Cd4S2SeTe in R3m, uniaxially strained by +1.5% along [1-100] | r²SCAN0+SOC | calculated direct gap Eg,dir: 1.361 eV | elastic strain energy: 0.976 meV atom⁻¹ | axial stress under uniaxial loading (tensile positive): 0.751 GPa
YSbV2O8 in P2 | LDA | calculated direct gap Eg,dir: 2.404 eV
MgZnO2 in Pmc21 | r2SCAN | calculated direct gap Eg,dir: 2.660 eV; vs lab value: MgZnO2 (alloy, P63mc): band gap 4.5 eV (film)
Si3GeSn2 in I-4m2, biaxially strained by +1% in the (001) plane | PBEsol (remark: doubtful: the gap is so narrow that the bands may be crossed or inverted) | calculated direct gap Eg,dir: 0.101 eV